zinc-blende ZnS in F-43m, (110) surface, 7.6 Å film
functional: LDA
E_vac − E_VBM: 6.08 eV
lab value: ionisation energy 7.5 eV ((110) face, photoemission)

(010)-oriented aluminum(III) oxide surface in Pnnm, 14.6 Å film
functional: HSE06@PBE
E_vac − E_VBM: 8.81 eV

(112̄0)-oriented Ca2 S3 Se1 Zn2 surface in P3m1, 6.3 Å film
functional: r2SCAN
E_vac − E_VBM: 5.44 eV

Sn2GeSeTe2 in P3m1, (11-20) surface, 4.3 Å film
functional: PBE
E_vac − E_VBM: 4.75 eV

1T-PtSe2 in P-3m1, sheet, 2 layers
functional: PBE+D3(BJ)
E_vac − E_VBM: 4.79 eV

(112̄0)-oriented alpha-germanium(II) telluride surface in R3m, 6.3 Å film
functional: PBE0@PBE
E_vac − E_VBM: 5.60 eV

(112̄0)-oriented Cd2 Te3 Zn1 surface in P3m1, 6.7 Å film
functional: PBEsol
E_vac − E_VBM: 5.26 eV

PbSe, (110) film, about 9 Å thick, with Sn for the outermost Pb
functional: HSE06@PBE
E_vac − E_VBM: 5.19 eV

WSSe in P-3m1, sheet, 4 layers
functional: r2SCAN+rVV10
E_vac − E_VBM: 5.37 eV

(112̄0)-oriented Al1 Ga1 In1 P3 surface in P3m1, 9.9 Å film
functional: PBEsol
E_vac − E_VBM: 5.40 eV

GeSi2N4 in P21/m, (010) surface, 7.4 Å film
functional: PBE+D3(BJ)
E_vac − E_VBM: 5.82 eV

(112̄0)-oriented trigonal lithium metaniobate surface, 10.3 Å film
functional: PBEsol
E_vac − E_VBM: 6.98 eV

(001)-oriented Fe1 Pd1 Si2 surface in P2₁, 4.7 Å film
functional: optB86b-vdW
remark: doubtful
E_vac − E_VBM: 4.97 eV

(010)-oriented Al6 As5 P1 surface in Cm, 18.1 Å film
functional: PBE+D3
E_vac − E_VBM: 5.37 eV

Al1 Ga1 Te2, neutral gallium on the tellurium site (next to 3 Ga) in a sheet, under -0.8% of biaxial strain in its plane, 36-atom cell
functional: HSEsol
remark: doubtful
E_vac − E_VBM: 4.83 eV

WMoS2Se2 in Cm, sheet, 2 layers
functional: HSE06@PBE
remark: doubtful
E_vac − E_VBM: 4.62 eV

(001)-oriented alpha-cristobalite silicon(IV) oxide surface in P4₁2₁2, 10.7 Å film
functional: HSE06
E_vac − E_VBM: 9.34 eV
lab value: SiO2 (amorphous): ionisation energy 9.4 eV

PbSn4Se5 in I4/mmm, (110) surface, 9.0 Å film
functional: LDA
E_vac − E_VBM: 4.25 eV

Al5P3As2 in R3m, (11-20) surface, 3.9 Å film
functional: PBEsol
E_vac − E_VBM: 5.88 eV

(112̄0)-oriented F4 Pb1 Sr1 surface in R3̄m, 4.1 Å film
functional: PBEsol
E_vac − E_VBM: 6.61 eV

(112̄0)-oriented Ag1 S2 Sc1 surface in R3m, 3.7 Å film
functional: PBE
E_vac − E_VBM: 5.90 eV

(100)-oriented Al4 As5 Ga1 surface in I4̄, 18.0 Å film
functional: LDA
E_vac − E_VBM: 5.14 eV

(101̄0)-oriented wurtzite magnesium monoxide surface in P6₃mc, 5.7 Å film
functional: PBE
E_vac − E_VBM: 5.39 eV
lab value: MgO (Fm-3m): ionisation energy 6.7 eV (MIES)

Ge4 S2 Se1 Te1 in Pm, 2D sheet, 2 layers
functional: HSE06@PBE
remark: doubtful
E_vac − E_VBM: 4.62 eV

(010)-oriented GST225 surface in Cm, 6.0 Å film
functional: vdW-DF-cx
E_vac − E_VBM: 4.42 eV

Hf2N2O in C2/m, (100) surface, 17.8 Å film
functional: r2SCAN
E_vac − E_VBM: 4.98 eV

BN in Fmm2, sheet, 3 layers
functional: rev-vdW-DF2
E_vac − E_VBM: 5.88 eV

(110)-oriented cubic aluminium nitride surface in F4̄3m, 12.4 Å film
functional: BLYP
E_vac − E_VBM: 5.28 eV
lab value: AlN (P63mc): ionisation energy 9.5 eV (air-exposed epitaxial film, unchanged after sputter and anneal, synchrotron ARUPS)

(010)-oriented Li1 Sb1 Se2 surface in P2₁/m, 14.4 Å film
functional: rev-vdW-DF2
E_vac − E_VBM: 5.18 eV

orthorhombic plumbous oxide, 2D sheet, 2 layers
functional: r2SCAN+D3(BJ)
E_vac − E_VBM: 4.96 eV

(100)-oriented Ruddlesden–Popper KLaTiO₄ surface, 3.8 Å film
functional: r2SCAN+rVV10
E_vac − E_VBM: 5.57 eV

(110)-oriented cubic KSF surface, 11.4 Å film
functional: LDA
E_vac − E_VBM: 8.38 eV